Computed values

formula & space group & case & experimental value & theory & remark & result \\
\hline
ordered In$_{0.5}$Ga$_{0.5}$P & R3m, rhombohedral & substitutional mercury impurity at the indium site ($\mathrm{Hg_{In}}$) (site 1 of 2), 1 in every 8 substituted & undoped In0.5Ga0.5P (alloy, F-43m): band gap 1.9 eV (298 K, direct, random alloy (disordered Ga/In)) & PBEsol & - & computed widest gap near the Fermi level 0.497 eV; computed gap between filled and empty levels 0.000 eV \\
hexagonal graphite (carbon) & - & substitutional boron ($\mathrm{B_{C}}$) (site 1 of 2), 1 in every 36 substituted & - & PET-OMat-S (machine-learned potential) & doubtful: it includes the strain energy of another functional's geometry & substitution energy 0.92 eV \\
HfTa$_2$Mo$_2$C$_5$ & C2/m, monoclinic & - & - & PBE & - & density of states within about 0.4 eV of the Fermi level 0.330 states/eV per atom \\
Si5C2Ge3 & C2 & Bi substituting for Ge (site 1 of 2), 1 in 9 & - & PBE & - & lattice constant a 11.45 Å; lattice constant b 5.233 Å; lattice constant c 8.107 Å; mean distance from the doped site to its 2 nearest neighbours 2.408 Å; change in volume per atom 2.822 % \\
ordered InTe$_{0.5}$Se$_{0.5}$ & P3m1, trigonal & - & - & HSE06@PBE & - & computed band gap 0.72 eV \\
tin diselenide & P6$_2$22, hexagonal & - & SnSe2 (P-3m1): formation enthalpy -121.34 kJ/mol & PBE & - & formation energy -0.15 eV/atom \\
RuNiGe2 & P21 & - & - & PBE & - & formation energy -0.26 eV/atom \\
GaAl2P3 & Cc & (010) surface, 11.7 Å film & - & optB88-vdW & - & electron affinity 4.34 eV \\
GeSb$_2$SeTe$_3$ & R3m, rhombohedral & atomically thin sheet, 1-layer & - & rev-vdW-DF2 & - & formation energy -0.08 eV/atom \\
eta-AuSn4 & Ccce & - & AuSn4 (Aea2): volume 24.84 Å³/atom (diffraction) & r2SCAN & - & volume 25.5 Å³/atom \\
ordered Sc$_{0.5}$In$_{0.5}$N & P4/mmm, tetragonal & - & - & HSE06 & - & computed band gap 1.70 eV \\
AlYO$_3$ & P3m1, trigonal & (11$\bar{2}$0)-oriented surface, 9.9 Å thick film & - & LDA & - & surface energy 0.59 J/m2 \\
titanium disulfide & I$\bar{4}$2d, tetragonal & (110)-oriented surface, 5.7 Å thick film & - & PBEsol & - & ionization potential 6.43 eV \\
Fe2CoAl & P4/mmm & (110) surface, 5.7 Å film & - & MACE-MPA-0 (machine-learned potential) & - & surface energy 1.94 J/m2 \\
PdNiSeTe & P3m1, trigonal & - & - & PET-OMat-S (machine-learned potential) & - & bulk modulus 101 GPa \\
lithium thiogallate & Pna2$_1$, orthorhombic & (100)-oriented surface, 9.8 Å thick film & - & PBEsol & - & surface energy 0.55 J/m2 \\
GeSiCSn & P3m1, trigonal & (11$\bar{2}$0)-oriented surface, 7.4 Å thick film & - & PBEsol & - & computed band gap 0.27 eV \\
TiTa$_2$NbO$_8$ & Imm2, orthorhombic & - & - & r2SCAN & doubtful & magnetic moment 0.16 μB/atom \\
MgAg$_3$ & I4/mmm, tetragonal & (100)-oriented surface, 8.1 Å thick film & - & EAM (force field) & - & surface energy 0.80 J/m2 \\
zinc-blende BP & F-43m & (110) surface, 12.8 Å film & - & LDA & - & surface energy 2.41 J/m2 \\
Sb$_2$SeTe$_2$ & R3m, rhombohedral & atomically thin sheet, 2 monolayers & bulk Sb2SeTe2 (alloy, R-3m): band gap 0.42 eV (98 K, FTIR) & HSE06@PBE & - & computed band gap 0.60 eV \\
LiPd4AgAl2 & R-3m & - & - & MACE-MPA-0 (machine-learned potential) & - & shear modulus (Hill average) 32.79 GPa; Young's modulus (Hill average) 90.28 GPa; elastic constant C11 183.8 GPa; elastic constant C12 100.0 GPa; elastic constant C13 89.55 GPa; elastic constant C33 173.7 GPa \\
B31 nickel monosilicide & - & (100)-oriented surface, 10.4 Å thick film & NiSi (Pnma): work function 4.84 eV & PBE & - & work function 4.84 eV \\
GaSBr & - & substitutional arsenic impurity at the sulfur site ($\mathrm{As_{S}}$) in a sheet, doped with 25% arsenic & - & HSE06 & doubtful: the step to a band edge, which was taken from another method's bands, may not hold here & work function 6.11 eV \\